DFT results

| Crystal | Space group | System | Functional | Formation energy per atom [eV/atom] | measured |
|---|---|---|---|---|---|
| F3PbTl | Pna2_1 | - | r2SCAN+rVV10 | -2.26 | - |
| BaIr2Sb2 | I4/mmm | - | r2SCAN+rVV10 | -0.55 | - |
| FMnO | Pmn2_1 | - | r2SCAN+U | -2.32 | - |
| F7Gd2Rb | R-3m | - | DFT (PBE) | -3.79 | - |
| Lu4O5Se | P-3m1 | - | r2SCAN+rVV10 | -3.61 | - |
| H6OsSr2 | Fm-3m | - | DFT (PBE) | -0.57 | - |
| B2CoNi | Pmmn | - | r2SCAN meta-GGA | -0.25 | - |
| Cl2Ni | R-3m | - | DFT (PBE) | -0.68 | formation enthalpy = -305.3 kJ/mol (298 K) |
| Ba2CoF6 | I4/mmm | - | r2SCAN meta-GGA | -3.54 | - |
| BaF6Li2Pb | I4mm | - | DFT (PBEsol) | -3.04 | - |
| Co7Si6U4 | Im-3m | spin-unpolarized | r2SCAN meta-GGA | -0.24 | - |
| AgGaTe2 | I-42d | - | r2SCAN+rVV10 | -0.30 | formation enthalpy = -140.2 kJ/mol |
| CsLaO5Tl2 | P4/mmm | - | r2SCAN meta-GGA | -1.71 | - |
| monoclinic CoNa2O4Si | - | - | DFT (PBE) | -1.91 | - |
| PdPtI4 | C2/c | - | optB86b-vdW | -0.13 | - |
| Gd4In2O9 | C2/m | - | r2SCAN meta-GGA | -3.08 | - |
| F7RbY2 | Fd-3m | - | DFT (PBE) | -3.85 | - |
| AlNaSe2 | I4/mcm | - | DFT (PBE) | -1.02 | - |
| Sc2Pd2In | P4/mbm | - | r2SCAN meta-GGA | -0.87 | - |
| La2Hf2Ta2N5 | R-3m | - | r2SCAN meta-GGA | -1.41 | - |
| As4U3 | R-3m | - | DFT (PBE) | -0.45 | As4U3 (I-43d): formation enthalpy = -720 kJ/mol, or -1.066 eV/atom (298 K) |
| GeScTi | I4/mmm | spin-unpolarized | r2SCAN meta-GGA | -0.74 | - |
| CI2Y2 | P-3m1 | - | r2SCAN+D4 | -1.20 | - |
| KSrI3 | Cmcm | - | r2SCAN+rVV10 | -1.85 | - |
| B2 CoHf | Pm-3m | - | r2SCAN+rVV10 | -0.42 | formation enthalpy = -85.6 kJ/mol (298 K, direct synthesis calorimetry) |
| MnNi3Be2 | P4/mmm | - | r2SCAN meta-GGA | -0.40 | - |
| Ba3Nd2SrZn12 | Imm2 | - | r2SCAN meta-GGA | -0.30 | - |
| Cr3La4O18Ru3 | P-3 | - | r2SCAN meta-GGA | -2.44 | - |
| Rb2NaScAs2O6 | P-3m1 | - | r2SCAN meta-GGA | -2.11 | - |
| CoPSc | Pnma | - | r2SCAN meta-GGA | -1.15 | - |
| Ba2AgBSe4 | C222 | - | r2SCAN+rVV10 | -1.15 | - |
| Mg2BN2H | C2/m | - | r2SCAN meta-GGA | -0.84 | - |